Calculated properties

Calculations on Hf2O6PbSr in Fm-3m, No. 225 with DFT (PBEsol) yield a computed band gap of 3.03 eV.
With DFT (PBEsol), we obtain for GeHfO4 in Cmmm, No. 65 a lowest optical phonon at the zone centre (negative if imaginary) of 132.1 cm⁻¹, a mean electronic relative permittivity of 4.686 and a long-wavelength refractive index (mean over directions) of 2.165.
With DFT (PBE), we obtain for Ba3HfO9Ti2 in Pmm2, No. 25 (-0.8% axial strain in the [010] direction) an energy relative to the unstrained cell of 0.685 meV/atom and a uniaxial stress, positive in tension of -1.856 GPa.
With DFT (PBEsol), we obtain for a 2D slab of GeMoTe3 (remark: doubtful) a work function of 4.86 eV.
With mBJ, we obtain for orthorhombic Ag2O4S in Fddd, No. 70 (ε_biax = -3% in the (100) plane, all other strains zero) a computed smallest direct gap of 3.510 eV.
With DFT (PBEsol), we obtain for ordered Ge1.5Si1.5N4 in Pm, No. 6 (-0.75% axial strain in the [010] direction) a mean electron effective mass of 0.38 electron masses.
Calculations on Br4Cs6O in R-3c, No. 167 with DFT (PBEsol) yield a mean electron effective mass of 0.36 electron masses.
Calculations on Ga2AlSb3 in P3m1 with r2SCAN meta-GGA yield a volume of 29.1 Å³ per atom.
Calculations on AgZn in P4/mmm, No. 123 with r2SCAN meta-GGA (remark: without LO-TO splitting) yield a highest zone-center phonon frequency of 157 cm⁻¹.
With DFT (PBEsol), we obtain for rutile NbO2 an elastic constant C33 of 363.0 GPa, an elastic constant C44 of 92.16 GPa, a Poisson's ratio (Hill average) of 0.329, a longitudinal speed of sound in a polycrystal of 8.065 km/s, a transverse speed of sound in a polycrystal of 4.076 km/s and an elastic Debye temperature of 600.0 K. In experiments on NbO2 (tetragonal, I41/a), the Poisson's ratio is 0.318 (298 K, Hill average from single-crystal constants, ultrasonic pulse), the longitudinal speed of sound is 7.832 km/s (296 K, Hill average from single-crystal constants, ultrasonic pulse), the transverse speed of sound is 4.069 km/s (298 K, Hill average from single-crystal constants, ultrasonic pulse) and the Debye temperature is 594.8 K (296 K, from elastic constants, Hill average of measured single-crystal constants).
With PBE0@PBE, we obtain for O5SnW in Pmn21, No. 31 (biaxially strained by -1.5% in the (010) plane) a computed smallest direct gap of 3.687 eV.
With DFT (PBE), we obtain for BaC2MgO6 in R-3c, No. 167 (at 4 GPa) a lattice constant a of 5.020 Å, a lattice constant c of 32.95 Å, a density of 3.902 g/cm³, a mean distance to the nearest neighbour of 1.514 Å, a shortest distance from O to its first shell of neighbours of 1.293 Å and a longest distance from O to its first shell of neighbours of 1.293 Å. Measurements on BaC2MgO6 (R-3c) at ambient pressure find a = 5.021, c = 33.581 Å (single crystal, 293 K, single-crystal X-ray diffraction). Measurements on BaC2MgO6 (norsethite) at ambient pressure find a density of 3.84 g/cm³.